InAl2NP2 [I-4m2]
functional: TASK
mean electron mass: 0.16 electron masses

orthorhombic ordered Ba0.5Sr0.5CaSn [Pmn21]
functional: CAM-B3LYP+SOC
theoretical band gap: 2.9 eV

cubic HfAuGa [F-43m]
functional: DFT-PBEsol
remark: without LO-TO splitting
top optical phonon: 175 cm⁻¹

tetragonal Ga5NP4 [I-4]
functional: DFT (LDA)
remark: doubtful: the result may owe much to the strain of another method's geometry
theoretical smallest direct gap: 1.267 eV

hexagonal CrNi5 [P-62m]
functional: MEAM (force field)
bulk modulus: 186 GPa

rhombohedral ordered Cs0.5K0.5Br0.5I0.5 [R3m]
functional: DFT-PBEsol
elastic constant C13: 10.03 GPa
elastic constant C33: 17.53 GPa
elastic constant C44: 9.73 GPa
Poisson's ratio (Hill average): 0.293
longitudinal speed of sound in a polycrystal: 2.372 km/s
transverse speed of sound in a polycrystal: 1.283 km/s

monoclinic MgLi2SnSSe3 [Cm]
functional: DFT-PBEsol
shear modulus (Hill average): 13.45 GPa
Young's modulus (Hill average): 35.83 GPa
Poisson's ratio (Hill average): 0.332
longitudinal speed of sound in a polycrystal: 3.831 km/s
transverse speed of sound in a polycrystal: 1.920 km/s

fergusonite lanthanum orthoniobate
functional: DFT-r2SCAN
remark: without LO-TO splitting
top optical phonon: 803 cm⁻¹
experiment: highest zone-centre phonon = 803 cm⁻¹ (at room temperature, by Raman spectroscopy, on a polycrystal)